Simulation summary

## Ta6InBi (Pm-3)
r2SCAN results
average volume per atom: 19.0 Å³/atom

## C6H9NO4S (P2_1/c), pressure: 2 GPa
rVV10 results
average volume per atom: 8.9 Å³/atom
experimental value: C6H9NO4S (P21/c) at ambient pressure: volume 9.61 Å³/atom (163 K, diffraction)

## WAu5 (P-62m), +2.4% biaxial strain in the (0001) plane
vdW-DF results
average volume per atom: 19.1 Å³/atom

## NaLaTi2O6 (P4/mmm)
r2SCAN results
average volume per atom: 11.7 Å³/atom

## AlCuSSe (I2_12_12_1), +3% (010) biaxial strain
HSE06 results
average volume per atom: 20.6 Å³/atom

## AlTlPo2 (I4/mcm)
LDA results
average volume per atom: 30.7 Å³/atom

## Pb2SnBeTe4 (C2/m)
SevenNet-l3i5 (machine-learned potential) results
average volume per atom: 31.2 Å³/atom

## MgPbS2 (P3m1), pressure: 8 GPa
PBEsol results
average volume per atom: 23.8 Å³/atom

## PbCd3Te4 (Pm-3m)
TM results
average volume per atom: 28.7 Å³/atom

## Ga2Pd5Sr (Immm), +1.2% (100) biaxial strain
PBEsol results
average volume per atom: 17.6 Å³/atom

## CuGaSnSe4 (Imma)
r2SCAN results
average volume per atom: 22.7 Å³/atom

## PdCs2F3Br (Amm2), -1.5% (001) biaxial strain
PBEsol results
average volume per atom: 25.3 Å³/atom

## AuCr3 (Cmmm)
SevenNet-0 (machine-learned potential) results
remark: not the ground state
average volume per atom: 13.1 Å³/atom

## Hf4ZrN4 (I4/m), -0.5% biaxial strain in the (001) plane
PBEsol results
average volume per atom: 12.7 Å³/atom

## In3Pu (Pm-3m)
MACE-MPA-0 (machine-learned potential) results
remark: not the ground state
average volume per atom: 25.4 Å³/atom

## NiFe2Mn (P4/mmm)
PBEsol results
remark: doubtful
average volume per atom: 10.5 Å³/atom

## NaBrF2 (R-3m), -1.2% (0001) biaxial strain
rSCAN results
average volume per atom: 17.7 Å³/atom

## AuTa2 (C2/m)
HSE06 results
average volume per atom: 17.8 Å³/atom

## GeC (P3m1)
PBEsol results
average volume per atom: 12.0 Å³/atom

## In5P2BiSb2 (R3m)
SevenNet-0 (machine-learned potential) results
average volume per atom: 32.9 Å³/atom

## TiWSr2O6 (C2/m), -2.4% [100] uniaxial strain
SevenNet-l3i5 (machine-learned potential) results
average volume per atom: 12.9 Å³/atom

## Cu2OCl2 (Fddd)
r2SCAN results
average volume per atom: 17.8 Å³/atom
experimental value: volume 17.32 Å³/atom (293 K, diffraction)

## C10H16N2S2 (P-1), pressure: 1 GPa
rVV10 results
average volume per atom: 9.2 Å³/atom

## MoNiF6 (R-3), +2.4% [0001] uniaxial strain
MACE-MPA-0 (machine-learned potential) results
average volume per atom: 14.3 Å³/atom